DFT results

[DFT (PBE)] Zn3SSeTe (space group Cm), -0.8% uniaxial strain along [010]: lattice constant a = 13.56 Å, lattice constant b = 4.058 Å, lattice constant c = 5.784 Å, density = 5.016 g/cm³, mean distance to the nearest neighbour = 2.433 Å, shortest distance from Zn to its first shell of neighbours = 2.362 Å
[DFT (PBE)] HfZr₃O₈ (space group P4̄m2, #115) (remark: doubtful): hole mass (harmonic mean over directions) = 1.601 m_e
[TPSS] BaPbSn₂O₆ (space group P4/mmm, #123), at 15 gigapascals: calculated smallest direct gap = 3.257 eV
[PBE0@PBE] Sn₃PbS₂Se₂, free-standing 2D crystal, ε_biax = -0.75% in plane (remark: doubtful): electron affinity = 2.74 eV
[MACE-MPA-0+D3(BJ) (machine-learned potential)] Ti₃AlN (space group Pm3̄m, #221), -1.5% uniaxial deformation along [110]: energy relative to the unstrained cell = 2.608 meV/atom, uniaxial stress, positive in tension = -4.180 GPa
[SevenNet-0 (machine-learned potential)] WSi₃C₄ (space group P3m1, #156), +0.75% (0001) biaxial strain: energy relative to the unstrained cell = 1.286 meV/atom, mean in-plane stress, positive in tension = 2.446 GPa
[DFT (PBEsol)] Ni4Cu3In7 (space group P3m1), at 10 GPa (remark: doubtful): density of states within about 0.4 eV of the Fermi level = 0.745 states/eV per atom
[PBEsol+D3(BJ)] BeZn₃Te₄ (space group P3m1, #156): calculated band gap = 1.66 eV
[PET-OMat-S (machine-learned potential)] TiCo (space group R3̄m, #166): volume = 13.6 Å³ per atom
[DFT (PBEsol)] MgCd₂Hg₃Se₆ (space group P3m1, #156), +2% uniaxial deformation along [11̄00]: lattice constant a = 4.368 Å, lattice constant c = 20.92 Å, density = 6.466 g/cm³, mean distance to the nearest neighbour = 2.631 Å, shortest distance from Se to its first shell of neighbours = 2.584 Å, longest distance from Se to its first shell of neighbours = 2.670 Å
[DFT (PBEsol)] Sb (space group P6/mmm, #191), at 1 gigapascals: density of states within about 0.4 eV of the Fermi level = 0.579 states/eV per atom
[DFT (PBEsol)] Li₂MgZnH₆ (space group Fm3̄m, #225): formation energy = -0.07 eV per atom
[DFT (LDA)] delafossite AgAlO₂ (space group R3̄m, #166): density = 6.507 g/cm³, mean distance to the nearest neighbour = 1.944 Å, lattice constant a = 2.855 Å, lattice constant c = 18.10 Å, mean distance from the Ag site to its 2 nearest neighbours = 2.065 Å; vs observed: a = 2.89, c = 18.27 Å (3-layer polytype, powder)
[DFT (PBEsol)] Mg₃HgSTe₃ (space group P3m1, #156): lattice constant a = 4.453 Å, lattice constant c = 14.32 Å, density = 4.646 g/cm³, mean distance to the nearest neighbour = 2.658 Å
[DFT (PBE)] cubic perovskite SrCoO₃ (space group Pm3̄m, #221), -0.8% (001) biaxial strain: volume = 11.2 Å³ per atom; vs observed: unstrained SrCoO3 (Pm-3m): volume = 11.23 Å³/atom (diffraction)
[PET-OMat-S (machine-learned potential)] PbZnSSe (space group P4/mmm, #123): volume = 24.1 Å³ per atom
[DFT (PBEsol)] CoNi₃SiGe₃ (space group Pm, #6), applied [100]–[010] shear of +6.75%: mean distance to the nearest neighbour = 2.284 Å, shortest distance from Co to its first shell of neighbours = 2.265 Å, longest distance from Co to its first shell of neighbours = 2.796 Å
[DFT (PBEsol)] Ga₅AlN₆ (space group P3m1, #156): calculated band gap = 2.14 eV
[hybrid DFT (HSE06)] CdTiCl₆, free-standing 2D crystal: ionization energy = 8.72 eV
[MACE-MPA-0 (machine-learned potential)] Zr5CN4 (space group C2/m), +3% biaxial strain in the (001) plane: energy relative to the unstrained cell = 32.75 meV/atom, mean in-plane stress, positive in tension = 13.31 GPa
[DFT (PBE)] LaYSc2O6 (space group R32): electron effective mass = 0.90 electron masses
[DFT (LDA)] Co₃RhAl₄ (space group Im3̄m, #229): density of states within about 0.2 eV of the Fermi level = 0.415 states/eV per atom
[DFT (r2SCAN)] VCoB₂ (space group I4̄m2, #119), at 7.5 gigapascals: volume = 8.1 Å³ per atom
[PW91] Na₃LiI₄ (space group P4̄3m, #215): formation energy = -1.35 eV per atom
[DFT (r2SCAN)] 3C-SiC, applied [001]–[110] shear of +2.4%: hole mass (harmonic mean over directions) = 0.498 m_e, energy relative to the unstrained cell = 4.849 meV/atom, shear stress = 6.266 GPa; vs observed: unstrained SiC (3C, F-43m): hole mass = 0.45 m_e
[DFT (PBE)] MoN (space group P63/mmc), on the lattice of NbN: mean distance to the nearest neighbour = 2.215 Å, mean distance from the Mo site to its 6 nearest neighbours = 2.215 Å
[r2SCAN+rVV10] Pb₂SnTiO₆ (space group R3m, #160): calculated smallest direct gap = 3.082 eV
[DFT (PBE)] PtPdZn₂ (space group Pmmm, #47): density of states at the Fermi level = 0.198 states/eV per atom, mean Fermi velocity = 11.24 10⁵ m/s
[PBE+D3(BJ)] Mo₂S₃Se (space group P3m1, #156): formation energy = -0.93 eV per atom
[PBE+D3] B2 SrCd (remark: without LO-TO splitting): highest zone-center phonon = 97 cm⁻¹
[DFT (PBEsol)] CsRbGe₂Cl₆ (space group P4/mmm, #123): volume = 28.1 Å³ per atom
[DFT (PBEsol)] WMoO₅ (space group Amm2, #38): density = 6.519 g/cm³, mean distance to the nearest neighbour = 1.897 Å, lattice constant a = 3.786 Å, lattice constant b = 3.728 Å, mean distance from the W site to its 5 nearest neighbours = 1.906 Å